{"compound": "NaI", "space_group": "Fm-3m", "measured": "C44 7.33 GPa (single crystal, 300 K)", "method": "AM05", "elastic constant C33 [GPa]": 28.2, "elastic constant C44 [GPa]": 6.7, "elastic constant C66 [GPa]": 6.7}
{"compound": "CaTi2O4-type Cr2MgO4", "method": "MS2", "elastic constant C33 [GPa]": 381, "elastic constant C44 [GPa]": 132, "elastic constant C66 [GPa]": 130}
{"compound": "scheelite-type BaWO4", "space_group": "I41/a", "method": "r²SCAN+D3", "elastic constant C33 [GPa]": 87.4, "elastic constant C44 [GPa]": 29.4, "elastic constant C66 [GPa]": 38.3}
{"compound": "perovskite KNiF3", "space_group": "Pm-3m", "method": "r²SCANh", "elastic constant C33 [GPa]": 175, "elastic constant C44 [GPa]": 40.1, "elastic constant C66 [GPa]": 40.1}
{"compound": "delafossite CoPdO2", "space_group": "R-3m", "method": "r²SCAN+U", "elastic constant C33 [GPa]": 617, "elastic constant C44 [GPa]": 60.5, "elastic constant C66 [GPa]": 110}
{"compound": "Nb", "space_group": "Im-3m", "measured": "C44 28 GPa (bcc, single crystal, ultrasonic)", "method": "optB86b-vdW", "elastic constant C33 [GPa]": 254, "elastic constant C44 [GPa]": 13.7, "elastic constant C66 [GPa]": 13.7}
{"compound": "zincblende CdTe", "measured": "C44 19.5 GPa", "method": "revPBE+D3", "elastic constant C33 [GPa]": 49.3, "elastic constant C44 [GPa]": 16.7, "elastic constant C66 [GPa]": 16.7}
{"compound": "paraelectric CsH2O4P", "method": "rVV10", "elastic constant C33 [GPa]": 42.9, "elastic constant C44 [GPa]": 9.9, "elastic constant C66 [GPa]": 11.0}
{"compound": "cubic perovskite BaO3Ti", "measured": "C44 108 GPa (cubic, single crystal, paraelectric phase)", "method": "optB88-vdW", "elastic constant C33 [GPa]": 301, "elastic constant C44 [GPa]": 125, "elastic constant C66 [GPa]": 125}
{"compound": "orthorhombic perovskite NdO3Sc", "method": "r²SCAN0", "elastic constant C33 [GPa]": 311, "elastic constant C44 [GPa]": 96.0, "elastic constant C66 [GPa]": 114}
{"compound": "CNb2Sn MAX phase", "space_group": "P63/mmc", "method": "RPBE", "elastic constant C33 [GPa]": 239, "elastic constant C44 [GPa]": 89.0, "elastic constant C66 [GPa]": 77.3}
{"compound": "pyrite FeS2", "measured": "C44 105.2 GPa (pyrite, single crystal, 298 K)", "method": "DFT-PBE", "elastic constant C33 [GPa]": 400, "elastic constant C44 [GPa]": 112, "elastic constant C66 [GPa]": 112}
{"compound": "chalcopyrite AgGaS2", "measured": "C33 75.8 GPa (tetragonal, single crystal, 298 K), C44 24.1 GPa (chalcopyrite, Brillouin scattering), C66 30.8 GPa (chalcopyrite, Brillouin scattering)", "method": "PBE0", "elastic constant C33 [GPa]": 79.4, "elastic constant C44 [GPa]": 28.8, "elastic constant C66 [GPa]": 33.9}
{"compound": "TlSe-type InSe2Tl", "measured": "C33 83.54 GPa (single crystal, ultrasonic pulse-echo overlap), C44 11.88 GPa (single crystal, ultrasonic pulse-echo overlap), C66 11.24 GPa (single crystal, ultrasonic pulse-echo overlap)", "method": "SCAN", "elastic constant C33 [GPa]": 80.2, "elastic constant C44 [GPa]": 11.6, "elastic constant C66 [GPa]": 11.1}
{"compound": "akermanite Ca2MgO7Si2", "measured": "C33 151 GPa (295 K, piezoelectric resonance), C44 30 GPa (295 K, piezoelectric resonance), C66 54 GPa (295 K, piezoelectric resonance)", "method": "r²SCAN+D3", "elastic constant C33 [GPa]": 169, "elastic constant C44 [GPa]": 31.3, "elastic constant C66 [GPa]": 64.0}
{"compound": "calcite-type CO3Zn", "method": "AM05", "elastic constant C33 [GPa]": 151, "elastic constant C44 [GPa]": 39.3, "elastic constant C66 [GPa]": 66.8}